Zr$_3$Ti$_5$Si$_8$ in Pm | r2SCAN | V/N 15.9 A^3/atom
Co$_5$Pd$_4$Ni in P3m1, -2% uniaxial strain along [1-100] | EAM (force field) | V/N 12.7 A^3/atom
CrWP8 in C2 | r2SCAN | V/N 15.6 A^3/atom
YCo$_2$B$_2$ in I4/mmm | PBEsol | V/N 11.4 A^3/atom [measured: volume 11.84 Å³/atom (diffraction)]
CdGa$_4$Se$_7$ in C2/c | SevenNet-0+D3(BJ) (machine-learned potential) | V/N 25.8 A^3/atom
BeCu$_2$GeSe$_4$ in I$\bar{4}$ | PBEsol | V/N 19.9 A^3/atom
Al$_2$S$_3$ in Imm2 | AM05 | V/N 21.7 A^3/atom
CaVSe$_3$ in Pnma | HSE06 | V/N 22.0 A^3/atom
La$_4$Zn$_3$ in R$\bar{3}$ | PBEsol | V/N 25.9 A^3/atom
Rb$_2$GeBr$_3$Cl$_2$I in P1, Cm order with 40% unlike pairs | PET-MAD-S 1.6 (machine-learned potential) | V/N 32.6 A^3/atom
CoCu$_4$Al$_7$ in Cmm2 | EAM (force field) | V/N 15.3 A^3/atom
La$_3$Y$_3$P$_2$As$_4$ in C2, -1.5% uniaxial strain along [010] | SevenNet-0 (machine-learned potential) | V/N 26.4 A^3/atom
Ta$_4$RhIn in I422 | MACE-MPA-0 (machine-learned potential) | V/N 18.2 A^3/atom
CdZnTe2 in Pmm2 | PBEsol | V/N 31.0 A^3/atom
Au$_7$Ag$_2$In$_2$ in C2/m, +0.5% uniaxial strain along [001] | MACE-MPA-0 (machine-learned potential) | V/N 20.0 A^3/atom
TaFeTe2 in P3m1, spins up-up-down | rVV10 | V/N 24.9 A^3/atom